Calculated properties

Mn2CoSn [#216] (+2% (111) biaxial strain) was studied in AM05 (remark: doubtful: the run may have ended in a false, metastable or unconverged electronic or spin state), where its magnetic moment equals 2.01 μB per atom. In experiments on unstrained Mn2CoSn (F-43m), the saturation moment per atom is 0.745 μB (polycrystal, 5 K, SQUID). cesium hexafluoroiodate(V) [#148] (+1% (10-10) biaxial strain) was studied in PBEsol, where its total (electronic + ionic) dielectric constant equals 8.3. Within SevenNet-0 (machine-learned potential), PtPd5As [#123] is found to have a formation enthalpy of -0.20 eV atom⁻¹. Within r2SCAN, C40 moly disilicide (-2.4% (10-10) biaxial strain) is found to have a lattice parameter c of 6.419 Å, a ρ_calc of 6.562 g/cm3, a nearest-neighbor distance averaged over all atoms of 2.500 Å, a min. Si–1NN distance of 2.494 Å, a distance from Si to its farthest first-shell neighbor of 2.712 Å and an out-of-plane strain normal to (10-10) of 1.289 %. When unstrained MoSi2 (C40, hexagonal, P6222) is measured, the density is 6.29 g/cm³ (X-ray). When unstrained MoSi2 (CrSi2 type, P6222) is measured, a = 4.605, c = 6.56 Å (low-temperature phase). ordered GeI0.75Br1.25 [#8] was studied in TM (remark: doubtful: it includes the strain energy of another functional's geometry), where its mixing energy relative to GeI2 and GeBr2 in the P-3m1 structure equals 2.443 meV per atom. Sn2Si4GeC [#35] was studied in PET-MAD-S 1.6 (machine-learned potential), where its bulk elastic modulus equals 86 GPa. Within LDA, Au4Cu [#139] is found to have a mean atomic volume of 15.6 Å3/atom. Within r2SCAN, FrNa4Br5 [#71] is found to have a direction-averaged hole mass m_h (harmonic mean) of 0.880 m0. Cr3Si-type Ti3Pt was studied in HSE06, where its mean atomic volume equals 15.7 Å3/atom. Experimentally, it has a volume of 15.91 Å³/atom (diffraction). CsCuCdS2 [#67] (in the unit cell of CsCuCdSe2) was studied in TPSS, where its calculated band-gap energy equals 1.90 eV. Within PBEsol, barium aluminum sulfide [#66] is found to have a min. optical phonon freq. at Γ (imag. as negative) of 39.30 cm-1, a mean high-frequency relative permittivity of 4.612, a Tr(κ_L)/3 at 300 K of 4.125 W/(m·K), an average lattice thermal conductivity of the isotopically pure crystal at 300 K of 4.154 W/(m·K) and a long-wavelength index of refraction (isotropic average) of 2.147. Within HSE06, Na2HgSiSe4 [#121] is found to have a m_e* of 0.19 m0.